Simulation summary

MgCd₈ (space group I4/mmm) by DFT (PBEsol) → volume 21 Å3/atom
Pb₄SSe₂Te (space group P2/m) by HSE06 hybrid DFT → volume 30 Å3/atom
Mg₄Nb₂O₉ (space group P321), 8% unlike-species pairs, P321 ordering by MACE-MPA-0 (machine-learned potential) → volume 11 Å3/atom; vs experiment: Mg4Nb2O9 (P-3c1): volume 10.79 Å³/atom (diffraction)
Ga₂NAs (space group R3m), ε_biax = -0.8% in the (0001) plane by SevenNet-0 (machine-learned potential) → volume 18 Å3/atom
MnPtTe (space group R3m), under uniaxial strain of -1.5% in the [11̄00] direction by PET-OMat-S (machine-learned potential) → volume 21 Å3/atom
Pb2HgSTe2 (space group I4/mmm) by DFT (PBEsol) → volume 30 Å3/atom
TaCu2 (space group I4/mmm) by SG4 → volume 14 Å3/atom
MgLa₂MnO₆ (space group R3̄) by MACE-MPA-0+D3(BJ) (machine-learned potential) → volume 12 Å3/atom
VZrCN (space group R3m), under uniaxial strain of -1% in the [0001] direction by TPSS → volume 11 Å3/atom
CaCdCu₄O₆ (space group Pmm2) by r2SCAN meta-GGA → volume 12 Å3/atom
Ba4Ta2O9 (space group P63/m) by r2SCAN meta-GGA → volume 18 Å3/atom; vs experiment: volume 17.83 Å³/atom (diffraction)
ScRu₂As₂ (space group I4/mmm) by r2SCAN meta-GGA → volume 17 Å3/atom
SrRh₆Sn₃As (space group P6̄m2) by PET-OMAD-S (machine-learned potential) → volume 17 Å3/atom
Nb₂C (space group P3̄m1) by HSE06 hybrid DFT → volume 14 Å3/atom
Li2SrGeSe4 (space group I-42m), at 0.5 GPa by r2SCAN meta-GGA → volume 24 Å3/atom
B₆As₅Sb (space group Pm), ε_biax = -2% in the (100) plane by DFT (PBEsol) → volume 14 Å3/atom
In2MnZnF6 (space group Fm-3m), -1% uniaxial strain along [110] by r2SCAN meta-GGA → volume 14 Å3/atom
AuS (space group Fm3̄m) by rev-vdW-DF2 → volume 18 Å3/atom
MnCo₂Pt₉ (space group P4/mmm) by HSE03 → volume 15 Å3/atom
Bi2Ge2O7 (space group C2/m) by r2SCAN meta-GGA → volume 15 Å3/atom
Sr₄Hf₃O₁₀ (space group I4/mmm) by DFT (PBEsol) → volume 14 Å3/atom
Ba₃FeNb₂O₉ (space group P3̄m1) by DFT (PBEsol) → volume 13 Å3/atom
In₂CN₂O₂ (space group P6₃/mmc) by r2SCAN meta-GGA → volume 13 Å3/atom
CdRhSi₂ (space group P4/nmm) by r²SCAN+SOC → volume 16 Å3/atom